Calculated properties

- monoclinic CuS₄O₈As₂F₁₂ (No. 14): r²SCAN+rVV10 volume per atom 14.6 Å3/atom [measured: volume 15.56 Å³/atom (diffraction)]
- tetragonal PtNiS₂ (No. 84): r²SCAN+rVV10 volume per atom 15.7 Å3/atom
- hexagonal BiFe (No. 191): r²SCAN+rVV10 volume per atom 21.4 Å3/atom
- tetragonal Sr₂HI₂ (No. 115): rev-vdW-DF2 volume per atom 30.4 Å3/atom
- tetragonal Mn₆VNb (No. 123): r2SCAN meta-GGA volume per atom 14.8 Å3/atom
- orthorhombic IrSbTe (No. 31), without spin polarization: r²SCAN+rVV10 volume per atom 23.0 Å3/atom
- monoclinic Mn₂CrTaHfSiH₃ (No. 8): r2SCAN meta-GGA volume per atom 10.4 Å3/atom
- monoclinic Cu₅ThSb₃ (No. 6): r²SCAN+rVV10 volume per atom 19.1 Å3/atom
- Mg3O2S (Pmc21): r²SCAN+rVV10 volume per atom 13.7 Å3/atom
- monoclinic Cr₃O₅ (No. 15): r²SCAN+U volume per atom 9.9 Å3/atom
- ZrNbAl (P6mm), no spin: r2SCAN meta-GGA volume per atom 18.8 Å3/atom
- CuTiO2(TeO3) (P-1): r²SCAN+rVV10 volume per atom 13.0 Å3/atom